We ran r2SCAN meta-GGA on monoclinic RbInS2O8 (C2/m, monoclinic) and found that its hole effective mass along b is 2.7 m_0, its effective mass of holes at 20° to the a-axis is 4.7 m_0 and its effective mass of holes at 20° to the ab-plane normal is 18 m_0.
We ran r2SCAN meta-GGA on Y4FeGa12 (Im-3m) and found that its magnetization M is 0.11 μB/atom.
We ran r2SCAN+rVV10 on Ga(NH3)3F3 (P21/c) and found that its electron DOS effective mass is 0.49 m_0, its electron effective density of states (Nc) at 300 K is 8.7e+18 cm⁻³, its ΔE to next CB is 2.10 eV, its hole effective mass m_h* is 20 m_0, its m_dh* is 18 m_0 and its valence-band effective DOS at 300 K is 1.9e+21 cm⁻³.
When Sr2Ir(OH)8 (P21/c) is calculated with r2SCAN meta-GGA, the magnetization is 0.065 T.
When monoclinic InTeSe (P21/c, monoclinic) is calculated with r2SCAN+rVV10, the m_dh* is 1.6 m_0, the valence-band effective DOS at 300 K is 4.9e+19 cm⁻³ and the energy separation ΔE to the next valence band is 0.00 eV.
When Ba3Ga4Sn7 (C2/m) is calculated with r2SCAN meta-GGA, the mean net atomic charge of Ba from Bader analysis is 1.23 e, the mean net atomic charge of Ga from Bader analysis is -0.27 e and the mean net atomic charge of Sn from Bader analysis is -0.37 e.
When vacancy-ordered double perovskite HfCs2I6 is calculated with r2SCAN + spin-orbit coupling, the electronic band gap at the r2SCAN+SOC level is 2.20 eV.
We ran r2SCAN meta-GGA on tetragonal Al2Ti5Sb (I4/mcm, tetragonal) and found that its mean net atomic charge of Ti from Bader analysis is 0.83 e, its mean net atomic charge of Al from Bader analysis is -1.16 e and its mean net atomic charge of Sb from Bader analysis is -1.82 e.
We ran r2SCAN meta-GGA on tetragonal AgCu4La2Ge3 (P-4m2, tetragonal) and found that its 4d-projected electron count per Ag site in the occupied bands is 9.8, its occupied Ag 4d band center relative to the Fermi level is -5.43 eV, its 4s-projected electron count per Ge site in the occupied bands is 1.5, its occupied Ge 4s band center relative to the Fermi level is -8.73 eV, its 4p-projected electron count per Ge site in the occupied bands is 3.3 and its occupied Ge 4p band center relative to the Fermi level is -2.79 eV.
When orthorhombic Co5MnSc6 (Immm, orthorhombic) is calculated with r2SCAN meta-GGA, the magnetization is 0.29 T and the spin polarization of the density of states at the Fermi level is 32 %.
We ran r2SCAN meta-GGA on orthorhombic SnAl2La6 (Immm, orthorhombic) and found that its ρλ product along the least favorable axis is 61.3 ×10⁻¹⁶ Ω m² and its current spin polarisation P is -1 %.
We ran r2SCAN+U on rhombohedral BaCo2P2O8 (R-3, rhombohedral) and found that its C15 is 0.2 GPa.
We ran r2SCAN meta-GGA on Mn5Si3 (I4/mcm) and found that its magnetization is 1.61 T and its spin polarization of the density of states at the Fermi level is -13 %.
When Sr4CaGe3 (I4/mcm) is calculated with r2SCAN meta-GGA, the DOS at E_F is 0.10 per eV per atom.
When hexagonal Bi2Zr7 (P-62m, hexagonal) is calculated with r2SCAN meta-GGA, the DOS at E_F is 0.70 per eV per atom.
We ran r2SCAN meta-GGA on Nb4SiBi2 (I4/mcm) and found that its ⟨V_Bader⟩(Nb) is 16.5 Å3, its ⟨V_Bader⟩(Si) is 15.1 Å3 and its ⟨V_Bader⟩(Bi) is 29.4 Å3.
We ran r2SCAN meta-GGA on tetragonal NbTiCu6S8 (P-4m2, tetragonal) (remark: metallic, and in good metals electrons carry most of the heat) and found that its B/G is 1.68, its longitudinal sound velocity v_L is 4.33 km/s, its speed of sound (transverse waves) is 2.49 km/s, its average speed of sound is 2.77 km/s, its Debye temp. is 301 K and its lower limit of lattice thermal conductivity is 0.69 W/m-K.
We ran r2SCAN + spin-orbit coupling on hexagonal In2MnSc6 (P-62m, hexagonal) and found that its MAE density is 0.049 MJ/m³ and its magnetocrystalline energy is 0.063 meV per magnetic atom.
When rhombohedral ordered SrTe0.5Se0.5 (R3m, rhombohedral) is calculated with r2SCAN+rVV10, the hole effective mass m_h* in the (001) plane is 0.79 m_0 and the hole effective mass along the c axis is 3.2 m_0.
When orthorhombic In2RhMg2 (Ibam, orthorhombic) is calculated with r2SCAN meta-GGA (remark: elastically unstable), the C44 is -4.2 GPa, the C55 is -25.9 GPa and the C66 is 6.6 GPa.
When rutile TaO2 is calculated with HSE06 hybrid DFT, the calculated bandgap energy is 0.00 eV. As measured, TaO2 (P42/mnm) has a band gap of 0.3 eV (film, spectroscopic ellipsometry).
When rhombohedral Fe8Ti3Ge (R3m, rhombohedral) is calculated with r2SCAN meta-GGA, the Fe–Fe nearest-neighbor distance is 2.40 Å, the nearest-neighbour bond length d(Ti–Fe) is 2.79 Å and the nearest-neighbour bond length d(Fe–Ge) is 2.80 Å.
When tetragonal ZnPd6Sb (P4/mmm, tetragonal) is calculated with r2SCAN meta-GGA, the lightness in the CIE L*a*b* color space is 84, the a* coordinate in CIELAB color space is 1, the color parameter b* is 1 and the C* (CIELAB color) is 2.
When LaCo2Ru (R-3m) is calculated with r2SCAN meta-GGA, the nearest-neighbour bond length d(Co–Ru) is 2.43 Å and the nearest-neighbour bond length d(La–Co) is 2.82 Å.